Calculated properties

Within DFT (r2SCAN), CoAl (No. 166) (nonmagnetic calculation) is found to have an atomic volume of 12 Å^3/atom. Ca4PI5 (No. 139) was studied in PBE+D3(BJ), where its atomic volume equals 39 Å^3/atom. GdScF6 (No. 164) was studied in SevenNet-l3i5+D3(BJ) (machine-learned potential), where its atomic volume equals 14 Å^3/atom. Within DFT (PBEsol), RbLuSe2 (R-3m) is found to have an atomic volume of 29 Å^3/atom. As measured, RbLuSe2 (R-3m) has a volume of 29.06 Å³/atom (153 K, diffraction). Within EAM (force field), Ti3CuAl2 (No. 10) (biaxial ε∥ = -1%, (001) plane) is found to have an atomic volume of 16 Å^3/atom. La10MnGa3 (No. 194) was studied in DFT (PBE), where its atomic volume equals 31 Å^3/atom. Within DFT (PBE), Ga2NP (No. 156) (P3m1 site ordering, fraction of unlike pairs = 12%) is found to have an atomic volume of 16 Å^3/atom. Sb2O5 (No. 63) was studied in PBE+D3(BJ), where its atomic volume equals 14 Å^3/atom. As measured, Sb2O5 (C2/c) has a volume of 11.37 Å³/atom (diffraction).